We ran r2SCAN on Cr3Si-type Nb3Si and found that its theoretical density is 7.698 g/cm³, its average nearest-neighbour interatomic distance is 2.623 Å, its lattice parameter along the a axis is 5.096 Å and its average distance from the Si site to its 12 nearest neighbors is 2.849 Å. As measured, Nb3Si (Pm-3n) has a = 5.091 Å (X-ray diffraction). As measured, Nb3Si (hexagonal) has a density of 7.8 g/cm³.
We ran r2SCAN on Pa3Sb4 in I-43d, no. 220 (-0.5% strain applied along the [110] axis) and found that its theoretical density is 10.27 g/cm³, its average nearest-neighbour interatomic distance is 3.116 Å, its min. Sb–1NN distance is 3.113 Å, its maximum distance from Sb to its first-shell neighbors is 3.449 Å and its mean ε_trans is 0.150 %.